{"formula": "Bi-I", "case": "+1.5% biaxial strain in the (0001) plane", "measured": "unstrained Bi (R-3m): volume 35.38 Å³/atom (diffraction)", "xc": "DFT-PBEsol", "volume [Å³ per atom]": 34.8}
{"formula": "ordered Sn0.5Ge0.25Si0.25", "sg": "Pmm2, #25", "case": "-1.5% biaxial strain in the (001) plane", "xc": "DFT (LDA)", "remark": "doubtful", "density of states within about 0.2 eV of the Fermi level [states/eV per atom]": 0.075}
{"formula": "AsFeO3", "sg": "R3m", "case": "+4.5% shear strain between [1-100] and [0001]", "xc": "DFT-PBE", "mean distance to the nearest neighbour [Å]": 1.865, "shortest distance from O to its first shell of neighbours [Å]": 1.846, "longest distance from O to its first shell of neighbours [Å]": 1.942}
{"formula": "BiPO4", "sg": "Cmcm, #63", "case": "at 3 GPa", "measured": "BiPO4 (P21/m) at ambient pressure: volume 13.44 Å³/atom (diffraction)", "xc": "PET-OMAD-S (machine-learned potential)", "volume [Å³ per atom]": 12.9}
{"formula": "TaIrSi2", "sg": "Pmn21", "case": "-3% biaxial strain in the (001) plane", "xc": "DFT-PBE", "lattice constant a [Å]": 4.002, "lattice constant b [Å]": 5.434, "lattice constant c [Å]": 5.194, "density [g/cm³]": 12.62, "mean distance to the nearest neighbour [Å]": 2.510, "shortest distance from Si to its first shell of neighbours [Å]": 2.462}
{"formula": "SnGe2C3", "sg": "Imm2, #44", "xc": "PBE0", "calculated band gap [eV]": 2.79}
{"formula": "LaB6", "sg": "Pm-3m", "case": "on the lattice of CaB6", "measured": "unstrained LaB6 (Pm-3m): Debye temperature 710 K (diffraction, x-ray)", "xc": "MACE-MPA-0 (machine-learned potential)", "longitudinal speed of sound in a polycrystal [km/s]": 8.611, "transverse speed of sound in a polycrystal [km/s]": 4.720, "elastic Debye temperature [K]": 725.7}
{"formula": "Al2BiScO6", "sg": "R3, #146", "case": "+3% biaxial strain in the (0001) plane", "xc": "DFT-PBE", "energy relative to the unstrained cell [meV/atom]": 23.09, "mean in-plane stress, positive in tension [GPa]": 11.33}